DFT results

crystal, symmetry, system, method, remark, calculated band gap [eV], experiment
CsHF, C2/m, -, CAM-B3LYP, -, 10.31, -
CdSrBiAsO6, R3, -, HISS+SOC, -, 3.51, -
GaAlNP, Pmn21, -, r2SCAN meta-GGA, doubtful: so small a gap may close between the k-points, 0.05, -
rhombohedral LaGaO3, R-3c, "ε = +3.6% along [1-100], all other strain components zero", B1WC, -, 4.73, unstrained LaGaO3 (Pnma): band gap = 4.4 eV
In3Al2P3As2, Imm2, +2% biaxial strain in the (001) plane, optB86b-vdW, -, 0.67, -
LaNiRuGe2, I-4m2, -, HSE06 hybrid DFT, -, 0.00, -
Ga3Bi3Te4Se2, P-1, -, HSE06 hybrid DFT, -, 0.31, -
LaCN2Br, P21/m, keeping the LaCN2Cl lattice, HSE06 hybrid DFT, -, 4.62, -